Formula & Symmetry & Case & Functional & Result & measured \\
\hline
BaInAs & I41md & - & DFT (PBEsol) & lattice constant a 4.876 Å; lattice constant c 15.74 Å; density 5.805 g/cm³; mean distance to the nearest neighbour 2.943 Å & - \\
Ag$_{2}$FeNi$_{3}$O$_{8}$ & R$\bar{3}$m, #166 & - & MACE-MPA-0 (machine-learned potential) & shear modulus (Hill average) 30.54 GPa; Young's modulus (Hill average) 85.20 GPa; elastic constant C11 189.8 GPa; elastic constant C12 114.7 GPa; elastic constant C13 102.0 GPa; elastic constant C33 199.0 GPa & - \\
Ta$_{2}$TiW$_{2}$C$_{5}$ & C2/m, #12 & - & r2SCAN meta-GGA & density of states within about 0.2 eV of the Fermi level 0.316 states/eV per atom & - \\
ordered In$_{0.5}$Ga$_{0.5}$S & R3m, #160 & - & DFT-LDA & mean electron effective mass 0.14 electron masses & - \\
LiPF$_{6}$ & R$\bar{3}$, #148 & +2% biaxial strain in the (0001) plane & mBJ & mean electron effective mass 1.64 electron masses & - \\
Cd$_{3}$GeS$_{4}$ & R3m, #160 & - & r2SCAN meta-GGA & volume 20.6 Å³ per atom & - \\
SnCdSe$_{2}$ & - & atomically thin sheet, on the lattice of SnHgSe2 & SCAN & mean electron effective mass 0.31 electron masses & - \\
KCo2In9 & P6/mmm & - & DFT (PBE) & volume 24.4 Å³ per atom & volume = 23.63 Å³/atom (293 K, diffraction) \\
ordered Sn$_{0.5}$Ge$_{0.25}$Si$_{0.25}$O$_{2}$ & P2/m, #10 & -3% biaxial strain in the (001) plane & DFT (PBEsol) & energy relative to the unstrained cell 19.11 meV/atom; mean in-plane stress, positive in tension -9.594 GPa & - \\
YIn$_{3}$N$_{4}$ & Pm$\bar{3}$m, #221 & - & PET-OMAD-S (machine-learned potential) & bulk modulus 159 GPa & - \\
Mg2Ge & Fm-3m & on the lattice of Mg2Sn & PET-MAD-S 1.6+D3(BJ) (machine-learned potential) & longitudinal speed of sound in a polycrystal 4.997 km/s; transverse speed of sound in a polycrystal 3.314 km/s; elastic Debye temperature 368.5 K & unstrained Mg2Ge (Fm-3m): Debye temperature = 488 K \\
InScN2 & P-4m2 & -0.5% biaxial strain in the (001) plane & GW (G0W0@PBE) & computed smallest direct gap 2.724 eV & - \\